Formula  Space group  System  Functional  Calculated lowest direct bandgap [eV]  expt.
ordered Mg0.5Zn0.5O  P3m1, #156  under uniaxial strain of +3.6% in the [0001] direction  HSE06@PBE  3.342  Mg0.5Zn0.5O (alloy, P63mc): band gap 4.5 eV (film)
Janus SnSSe  -  -  B3PW91  2.278  -
chalcopyrite InCuSe2  I-42d, #122  -  hybrid DFT (HSE06)  0.651  band gap 1.0 eV (chalcopyrite, direct)
alpha-quartz SiO2  P3221  -  DFT (LDA)  6.039  SiO2 (P42/mnm): optical gap 8.75 eV (single crystal, 290 K, optical absorption threshold)